Computed values

MgCo2Sn2S2 (magnesium cobalt tin sulfide) in C2/m, No. 12, -3% (001) biaxial strain; DFT-PBE; density of states within about 0.2 eV of the Fermi energy: 0.507 states/eV per atom; largest local spin magnetic moment μ_spin: 0.000 Bohr magnetons; strain energy: 11.73 meV per atom; mean in-plane stress (negative in compression): -3.510 GPa
tetragonal WO3 in P4/ncc, -1.5% biaxial strain in the (100) plane; PET-OMAD-S (machine-learned potential); atomic volume: 13.3 A^3/atom; vs observed: unstrained WO3 (P4/ncc): volume 13.74 Å³/atom (diffraction)